Simulation summary

With revPBE, we obtain for tetradymite-type Sb₂Te₂Se (remark: it relaxed far from the starting structure) an average volume per atom of 44.1 Å3/atom. As measured, it has a volume of 30.32 Å³/atom (302 K, diffraction). With LAK, we obtain for MnSn₂ (manganese distannide) [I4/mcm, no. 140] an average volume per atom of 24.4 Å3/atom. Experiment gives it a volume of 19.94 Å³/atom (157 K, diffraction). Calculations on SrMg₃SiN₄ [I4₁/a, no. 88] with r2SCAN yield an average volume per atom of 12.5 Å3/atom. Experimentally, SrMg3SiN4 (I41/a) has a volume of 12.40 Å³/atom (293 K, diffraction). Calculations on Zr₅Ge₃ [P6₃/mcm, no. 193] with MS2 yield an average volume per atom of 19.5 Å3/atom.